According to DFT (r2SCAN), trigonal SrMn2As2 (P-3m1, #164) (remark: not the ground state) has a density of states within about 0.2 eV of the Fermi level of 0.850 states/eV per atom, a spin polarisation near the Fermi level of -41.69 % and a largest spin moment on one atom of 3.234 μB. As measured, SrMn2As2 (trigonal CaAl2Si2-type, P-3m1) has an ordered moment of 3.6 μB (for Mn, neutron diffraction). According to GW (G0W0@PBEsol), monoclinic Y2ScInN4 (P2/m, #10) has a computed band gap of 1.5 eV. According to r2SCAN+D3(BJ), ScB6N7 (Fmm2) (on the lattice of AlB6N7) has a mean distance to the nearest neighbour of 1.446 Å and a mean distance from the Sc site to its 3 nearest neighbours of 1.907 Å. At the TPSS level, rhombohedral GeSi13 (R3m, #160) (remark: doubtful: it includes the strain energy of another functional's geometry) shows a formation energy of 0.0 eV per atom.